DFT results

Formula & Space group & Case & Method & Remark & Electron affinity (EA) [eV] & experiment \\
\hline
silicon & - & (110) surface plane, 7.7 Å film with H-terminated surfaces & optB88-vdW & - & 3.7 & - \\
rhombohedral bismuth selenide & No. 166 & nanosheet, 2 ML & GGA-PBE & - & 5.1 & - \\
BiScSb$_{2}$Se$_{2}$Te$_{4}$ & - & nanosheet & r²SCAN+rVV10 & - & 4.3 & - \\
indium phosphide & - & (110) slab, ca. 13 Å thick, outermost phosphorus exchanged for nitrogen & HSE06@PBE & - & 5.1 & - \\
Cd2HgSeTe2 & P3m1 & (11-20) surface, 9.0 Å film & HSEsol & - & 4.0 & - \\
GaInNAs & No. 160 & (11$\bar{2}$0) surface plane, thickness t = 5.7 Å & WC & - & 4.7 & - \\
α-germanium selenide & No. 62 & nanosheet, 2 ML & r2SCAN meta-GGA & - & 3.5 & GeSe (Pnma): electron affinity = 4.27 eV (ionisation energy less the band gap) \\
ordered SnSe$_{1.25}$S$_{0.75}$ & No. 8 & nanosheet, 2 ML & DFT-LDA & doubtful & 5.5 & - \\
SnGeO4 & P21/c & (001) surface, 7.6 Å film & GGA-PBEsol & - & 6.2 & - \\
ordered Si$_{0.5}$Ge$_{0.25}$Sn$_{0.25}$ & No. 160 & (11$\bar{2}$0) surface plane, 4.1 Å film with H-terminated surfaces & PBE+D3(BJ) & - & 2.9 & - \\
HfZr3O8 & Immm & (010) surface, 6.9 Å film & GGA-PBEsol & - & 3.7 & - \\
GeSe2 & Fdd2 & (100) surface, 12.8 Å film & GGA-PBE & - & 4.3 & - \\